Calculated properties

compound  space group  system  method  remark  result  lab value
NbSSe  P6$_3$mc  2D slab, 2-layer  PBE+D3(BJ)  doubtful  work function 5.85 eV  -
Ru$_3$Pt  Imm2  -  r²SCAN  -  energy of formation 0.06 eV per atom  -
HfZrCN  P4/mmm  -  GGA-PBE  -  volume 12.3 Å³ per atom  -
Rb3KH2F2  I4/mmm  neutral F vacancy, 32-atom cell, from the pure elements  r2SCAN+D3(BJ)-ATM  doubtful: it includes the strain energy of another functional's geometry  defect formation energy 6.37 eV  -
Hf$_3$Se$_4$STe  -  2D slab  r²SCAN  -  ionization potential 5.67 eV  -
Zn2HfO4  Fd-3m  -  GGA-PBE  -  lattice constant a 8.764 Å  -
collapsed tetragonal Ca122 (100)  -  7.9 Å thin film  optB88-vdW  doubtful  work function 4.28 eV  CaFe2As2 (122-type iron arsenide, I4/mmm): work function 2.7 eV ((001) face, photoemission spectroscopy)
GeSi$_2$N$_4$  Pm  substitutional Bi on the Ge site (site 2 of 2), dopant: Bi, 12.5%  GGA-PBEsol  -  net spin moment of the cell 1 μB; largest spin moment on one atom 0.165 μB  -
In$_2$Ga$_3$As$_5$ (11$\bar{2}$0)  R3m  4.1 Å thin film  GGA-PBEsol  -  surface energy 0.48 J/m²  -
Al$_3$GaTe$_2$SeS  -  2D slab  GGA-PBEsol  -  ionization potential 5.61 eV  -
SnSi4C5  P3m1  Ge substituting for Sn, 1 in 4  GGA-PBE  doubtful: it includes the strain energy of another functional's geometry  substitution energy -1.71 eV  -
Sc2In3AlN6  C2/m  (010) surface, 14.4 Å film  PET-OMAD-S (machine-learned potential)  -  surface energy 1.87 J/m²  -
MgBe$_2$As$_2$ (11$\bar{2}$0)  P$\bar{3}$m1  3.8 Å thin film  HSE06@PBE  -  calculated smallest direct gap 2.465 eV  -
SrHfSb$_2$Te$_2$  P4mm  substitutional Sn on the Sb site, 1 out of 8  r²SCAN  -  lattice constant a 4.248 Å; lattice constant c 9.491 Å; mean distance from the doped site to its 6 nearest neighbours 3.058 Å; change in volume per atom -0.242 %  -
α-quartz GeO2  P3121  (0001) surface, 5.8 Å film  HSE  -  ionization potential 9.37 eV  -
zirconium nitride chloride  -  2D slab  GGA-PBEsol  -  ionization potential 6.63 eV  -
AlBN$_2$  Pmn2$_1$  -  GGA-PBE  -  mean electronic relative permittivity 4.794  -
LaNiSi (110)  I4$_1$md  5.8 Å thin film  GGA-PBEsol  doubtful: it includes the strain energy of another functional's geometry  surface energy 1.35 J/m²  -
SnO  Pmn21  -  PBE+D3(BJ)  -  lattice constant a 3.347 Å; lattice constant b 5.717 Å; lattice constant c 3.910 Å  -
Mg4SnGeO4Se4  Cm  -  GGA-PBE  -  calculated band gap 0.51 eV  -
Sc$_4$InN$_5$  C2/m  -  HSEsol  -  calculated smallest direct gap 2.329 eV  -
TaNb$_2$N$_3$  P$\bar{6}$m2  neutral Nb monovacancy, periodic cell with 24 atoms  optB88-vdW  -  density of states within about 0.4 eV of the Fermi level 0.311 states/eV per atom  -
CuAl2-type Zr$_2$Ni  -  substitutional Ti on the Zr site, 1 out of 16  r²SCAN  doubtful: it includes the strain energy of another functional's geometry  substitution energy 0.24 eV  -
CaHfIrZn (110)  F$\bar{4}$3m  9.4 Å thin film  GGA-PBEsol  -  surface energy 0.91 J/m²  -
AlGaCuO$_4$  Cm  -  GGA-PBEsol  doubtful  density of states within about 0.4 eV of the Fermi level 0.353 states/eV per atom  -
Ni3Sn4  C2/m  -  GGA-PBE  -  density of states within about 0.2 eV of the Fermi level 0.400 states/eV per atom  -
Ti$_2$BC  -  (100)-oriented slab, thickness t ≈ 9 Å (ordered-cell indices)  GGA-PBE  -  calculated band gap 0.00 eV  -
NiCuSb$_2$  P$\bar{3}$m1  -  AM05  -  calculated band gap 0.00 eV  -
MgCd$_2$ZnS$_2$O$_2$ (110)  Amm2  7.0 Å thin film  GGA-PBE  -  ionization potential 5.63 eV  -
In$_4$P$_2$AsSb  Pmm2  neutral antisite P on the In sublattice (next to 1 As, 2 P and 1 Sb), periodic cell with 32 atoms  GGA-PBEsol  -  calculated gap between filled and empty levels 0.129 eV  -
CdZnS$_2$ (11$\bar{2}$0)  R3m  7.9 Å thin film  GGA-PBE  doubtful: it includes the strain energy of another functional's geometry  surface energy 0.40 J/m²  -
A-type scandium(III) oxide (0001)  -  11.1 Å thin film  r²SCAN  -  electron affinity 2.94 eV  -